compound; symmetry; case; functional; remark; result; lab value
O6Ta2Zn; C2/m, monoclinic; -; r2SCAN+D3(BJ); -; calculated smallest direct gap 4.485 eV; O6Ta2Zn (Pbcn): band gap 4.36 eV
Na2AuBr; Fm-3m; -; PET-MAD-S 1.6 (machine-learned potential); -; volume 24.2 Å³ per atom; -
beta-cristobalite O2Si; I-42d, tetragonal; -0.8% biaxial strain in the (001) plane; BEEF-vdW; -; volume 14.9 Å³ per atom; unstrained O2Si (P3221): volume 12.55 Å³/atom (diffraction)
La3Sb2Se; P-3m1, trigonal; -; r²SCAN; -; calculated band gap 0.00 eV; -
ordered Mg0.5Zn0.5Se; P-4m2, tetragonal; 1 + 1 superlattice; r²SCAN; -; "density 4.209 g/cm³; mean distance to the nearest neighbour 2.493 Å; lattice constant a 4.095 Å; lattice constant c 5.827 Å; mean distance from Zn to its 4 nearest neighbours 2.472 Å; mean distance from Mg to its 4 nearest neighbours 2.554 Å"; -
Co2Si; Fm-3m, cubic; +2% biaxial strain in the (001) plane; HSE06; -; net moment 0.43 μB per atom; -
Al4Pt2Rh; R-3m, rhombohedral; -; optPBE-vdW; -; energy of formation -1.03 eV per atom; -
AsB4PSb2; I-42m, tetragonal; +3% biaxial strain in the (001) plane, other dimensions held; LDA; -; "energy relative to the unstrained cell 24.44 meV/atom; mean in-plane stress, positive in tension 8.303 GPa"; -
IrMgNbZn; F-43m, cubic; -; PBEsol+DMFT; -; calculated band gap 0.00 eV; -
Br3Cs2IMg; Immm, orthorhombic; -; r²SCAN; -; "mean electronic relative permittivity 2.872; long-wavelength refractive index (mean over directions) 1.695"; -
GeMg2O8Sn2; C2, monoclinic; -; PBEsol; -; volume 11.8 Å³ per atom; -
LiNiTe2; R-3m, rhombohedral; -; r²SCAN; doubtful: two programs disagree under PBEsol; lattice constant c 20.62 Å; -